First-principles data

hexagonal close-packed rhenium, -0.75% biaxial strain in the (0001) plane by LDA => mean atomic volume 14.1 Å3/atom [measured: unstrained Re (P63/mmc): volume = 14.71 Å³/atom (diffraction)]
Zr6SiGeO16 (C2) by PBE => heat of formation -3.13 eV per atom
GeSi5 (Pmma), -2.4% uniaxial strain along [010], other dimensions held by PBE => reciprocal of the direction-averaged inverse hole effective mass 0.203 m0, ΔE vs. the undeformed cell 6.681 meV per atom, uniaxial stress σ (positive in tension) -4.381 GPa
Zn3CdMg2Se6 (P3m1) by PBEsol => heat of formation -0.81 eV per atom
FeB2N3 (R32), spins alternating (10-10) planes by PBEsol => mass per unit volume 3.793 g/cm³, average nearest-neighbor distance ⟨d_NN⟩ 1.509 Å
CoIrNi (P3m1) by PBE (remark: doubtful: it includes the strain energy of another functional's geometry) => heat of formation 0.09 eV per atom
MnTe (Fm-3m) by RPBE (remark: not the ground state) => computed energy gap 0.00 eV [measured: MnTe (hexagonal, P63/mmc): optical gap = 1.35 eV (80 K, optical absorption)]
TaBiS2Se2 (P3m1), at 3 GPa by PBE+D3(BJ) => unit-cell parameter a 3.443 Å, length of lattice vector c 12.25 Å, mass per unit volume 8.084 g/cm³, average nearest-neighbor distance ⟨d_NN⟩ 2.644 Å, minimum first-shell coordination distance d_min of Se 2.611 Å, longest Se bond length in the first coordination shell 2.956 Å
CdNiLa2Sb4 (P-4m2) by r²SCAN => mean atomic volume 26.2 Å3/atom
Ga2NAs (P3m1), +1% uniaxial strain along [11-20] by PBE => mean lateral strain ε_lat -0.263 %
FeSnSr2O6 (Fm-3m) by LAK => DOS near E_F (about ±0.2 eV) 0.145 states/eV per atom, spin polarisation in the vicinity of the Fermi level 99.35 %, max. atomic spin moment m_s 3.624 Bohr magnetons
CsCl-type nickel monoaluminide by PBEsol => DOS near E_F (about ±0.2 eV) 0.414 states/eV per atom, average band velocity magnitude at E_F 7.344 10⁵ m/s, Voigt–Reuss–Hill shear modulus 77.81 GPa, Young's modulus (Voigt–Reuss–Hill average) 203.1 GPa, elastic stiffness constant C11 222.9 GPa, elastic stiffness constant C12 149.3 GPa [measured: shear modulus = 71.5 GPa (B2, 298 K), Young's modulus = 188 GPa (polycrystal, 298 K), C11 = 212 GPa, C12 = 135.4 GPa (single crystal)]
Cu3O2Se (P-6m2) by SevenNet-l3i5 (machine-learned potential) => heat of formation -0.25 eV per atom
PtRuGeSi (P21) by PET-OMat-S (machine-learned potential) => Voigt–Reuss–Hill shear modulus 59.96 GPa, Young's modulus (Voigt–Reuss–Hill average) 162.8 GPa
dicalcium cuprate (Ca2CuO3) (Immm), +3.6% shear strain between [001] and [100] by PBEsol => DOS near E_F (about ±0.2 eV) 0.117 states/eV per atom, ΔE vs. the undeformed cell 2.380 meV per atom, shearing stress 1.715 GPa
Sn2GeSiO8 (I-4) by PBE => mean atomic volume 10.4 Å3/atom